Simulation summary

Sc6MnAs2 (space group P-62m, hexagonal), (10-10) face, film 12.5 angstroms in thickness; HISS (remark: doubtful: it includes the strain energy of another functional's geometry); surface energy σ 1.02 J m-2
C54 TiGe2 (space group Fddd); r2SCAN+rVV10 (remark: doubtful: it includes the strain energy of another functional's geometry); ΔHf -0.42 eV per atom
shcherbinaite (vanadium pentoxide), copper atom occupying a vanadium lattice site, on 1 of 8 sublattice sites; HSE06; total magnetic moment per cell 2 μB
Au3Ag2In2 (space group P-1, triclinic); r²SCAN; volume 18.7 Å^3/atom
MgY4In3 (space group I4/mmm, tetragonal); GGA-PBEsol; ΔHf -0.47 eV per atom
beta-molybdenum disilicide, antimony atom occupying a molybdenum lattice site, on 1 of 9 sublattice sites; r²SCAN; cell parameter a 4.675 Å; cell length c 6.608 Å; average nearest-neighbor distance at the 10-coordinate dopant site 2.762 Å; atomic volume change ΔΩ/Ω0 4.458 %
ordered Hg0.5Zn0.5O (space group R-3m, rhombohedral), (11-20) face, film 4.8 angstroms in thickness; LDA (remark: doubtful: it includes the strain energy of another functional's geometry); surface energy σ 0.70 J m-2
Ca2Al2O5 (space group Ima2); SevenNet-0 (machine-learned potential); ΔHf -3.07 eV per atom; vs expt.: Ca2Al2O5 (phase not stated): formation enthalpy = -704 kcal/mol (298 K)
hexagonal Na3P (space group P63/mmc); GGA-PBEsol; volume 23.1 Å^3/atom; vs expt.: volume = 23.32 Å³/atom (165 K, diffraction)
Ca2AsI (space group R-3m, rhombohedral), (11-20) face, film 8.7 angstroms in thickness; HSE06; conduction band minimum below the vacuum level 2.32 eV
MoSTe (space group Pmmn, orthorhombic), isolated sheet, 1-layer; r2SCAN+D3(BJ)-ATM; valence band maximum below the vacuum level 5.33 eV
AuCuSn2 (space group P1, triclinic), germanium atom occupying a tin lattice site (site 3 of 6), on 1 of 12 sublattice sites; vdW-DF2 (remark: doubtful: it includes the strain energy of another functional's geometry); substitution energy E_sub 0.33 eV